Q: What does r²SCAN+rVV10 give for Zn$_2$SnGeN$_4$ in Pc?
A: The formation energy is -0.3 eV/atom.

Q: What does r²SCAN+rVV10 give for the (10-1) surface of La4GeAsTe2 in P2/m?
A: The surface energy is 0.7 J/m2.

Task: estimate the DFT-r2SCAN result for Hf$_6$PtSn$_2$ in P$\bar{6}$2m.
Answer: bulk modulus 133 GPa

Q: What does DFT-r2SCAN give for Fe$_{10}$AlB$_3$ in Fm$\bar{3}$m?
A: The shear modulus is 83 GPa and the Young's modulus is 216 GPa.

Task: estimate the DFT-r2SCAN result for interstitial Be in monoclinic Co4Al13 in C2/m.
Answer: binding energy of one added Be atom -1.09 eV, volume that one added Be atom takes up 5.1 Å³ and change of the cell's net moment with one Be atom added 0.00 μB

Task: estimate the the study of a defect (r²SCAN+rVV10, against HSE06's band edges) result for a S interstitial defect in ZrSnO$_3$ in R$\bar{3}$.
Answer: defect's formation energy in mid-gap, under the growth that favours it 1.27 eV and interstitial's formation energy in mid-gap, from its element 0.22 eV

Q: What does DFT-r2SCAN give for BaPt5 in P6/mmm?
A: The shear modulus is 67 GPa and the Young's modulus is 176 GPa.

Task: estimate the r²SCAN+DMFT at 600 K, paramagnetic result for orthorhombic CaMoO$_3$ (double counting: following, kelvin: 600).
Answer: paramagnet's gap by DMFT 0.0 eV

Task: estimate the DFT-r2SCAN result for SrCa26F54 in Fm-3m.
Answer: volume 13 Å³/atom

Q: What does DFT (LDA) give for the (10$\bar{1}$7) facet of Ta$_2$W$_5$ in R$\bar{3}$m?
A: The surface energy is 3.5 J/m2.

Task: estimate the DFT-r2SCAN result for La$_3$CrSi$_6$O$_{18}$ in P312.
Answer: density 4.00 g/cm³, energy above competing phases 94 meV/atom and cohesive energy 6.52 eV/atom

Task: estimate the DFT-r2SCAN result for Ti$_2$Sn$_3$O$_{10}$ in P4$_2$/mnm.
Answer: volume 11 Å³/atom

Task: estimate the DFT-r2SCAN result for Ba$_7$BiRu$_{16}$O$_{48}$ in P31m (remark: the magnetic order is undecided).
Answer: magnetic moment 0.0 μB/atom

Task: estimate the r²SCAN+U result for Ni2CoTi3(PO4)6 in R3 (remark: the magnetic order is undecided).
Answer: magnetic moment 0.0 μB/atom

Task: estimate the r²SCAN+rVV10 result for the (211) facet of HgInGaS$_4$ in I$\bar{4}$ (remark: perhaps lowered by a distortion).
Answer: surface energy 0.6 J/m2

Q: What does r²SCAN+rVV10 give for Nb3As in P42/n?
A: The density is 8.52 g/cm³, the energy above competing phases is -30 meV/atom, the cohesive energy is 6.37 eV/atom and the states at Fermi level is 0.60 per eV per atom.

Q: What does PET-MAD, by classical dynamics at 300 K give for FeB-type TiSi (temperature: 1600)?
A: The linear thermal expansion at 300 K in dynamics under a universal potential is 9.5 10⁻⁶/K.

Q: What does DFT-r2SCAN give for LaCuOSe in P4/nmm?
A: The formation energy is -2.2 eV/atom.

Q: What does DFT-r2SCAN give for the (100) surface of K2SnTe3 in P-1?
A: The surface energy is 0.1 J/m2.

Task: estimate the r²SCAN+rVV10 result for GeTeS in P2$_1$/c.
Answer: binding energy of a hydrogen-like acceptor 81.2 meV, orbital radius of a hydrogen-like acceptor 8.6 Å, binding energy of a hydrogen-like donor 70.8 meV, orbital radius of a hydrogen-like donor 9.8 Å and static permittivity that screens a point charge 10.2

Task: estimate the r²SCAN+rVV10, against HSE06's band edges result for interstitial Mg in wurtzite InSb in P63mc.
Answer: defect's deepest level, from the nearer band edge 0.01 eV

Task: estimate the DFT-r2SCAN result for SrMg$_2$As$_2$ in P$\bar{3}$m1.
Answer: formation energy -1.2 eV/atom

Q: What does r²SCAN+rVV10 give for B1 BaO?
A: The formation energy is -2.8 eV/atom.
Measurements on it find a formation enthalpy of -558.1 kJ/mol (cubic, 293 K).

Q: What does DFT-r2SCAN give for Ti2Nb3B6 in Cmmm?
A: The formation energy is -0.9 eV/atom.

Q: What does r²SCAN+rVV10 give for Cd$_{11}$Zn$_4$PtTe$_{16}$ in I$\bar{4}$2m?
A: The magnetic moment is 0.0 μB/atom.

Task: estimate the DFT-PBEsol result for Fe3Sn2 in R-3m.
Answer: largest atomic moment 2.07 μB, magnetisation 0.90 T, size of the spin polarisation at Fermi level 26 % and lead of parallel spins over the best other order 13 meV per magnetic atom
In the lab, it shows an ordered moment of 2.1 μB (single crystal, for Fe, 5 K, saturation magnetization per Fe) and a net moment of 1.26 μB/atom (roughly, at 5 K, by magnetometry, on a single crystal).

Task: estimate the DFT-r2SCAN result for the (130) facet of Zr$_3$SiN in Cmcm.
Answer: adsorption energy of whole H2O in r2SCAN -0.91 eV

Q: What does an estimate of Ce³⁺'s light (PBEsol ΔSCF and a learned potential's force constants, scaled to measurement) give for Ba(BrO$_3$)$_2$ in Fdd2?
A: The estimated energy of Ce³⁺'s 5d-4f emission is 2.75 eV.

Q: What does DFT-r2SCAN give for stannite Cu$_2$HgSiTe$_4$?
A: The formation energy is -0.1 eV/atom.

Task: estimate the r²SCAN+rVV10 result for Rb3Ta(O2)4 in I-42m.
Answer: calculated band gap 4.0 eV

Q: What does DFT-r2SCAN give for the (010) facet of NbCoB$_3$ in Cmcm (non-spin-polarized)?
A: The work function is 5.0 eV.

Q: What does DFT-r2SCAN give for La$_2$ZrSe$_5$ in Pnma?
A: The magnetic moment is 0.0 μB/atom.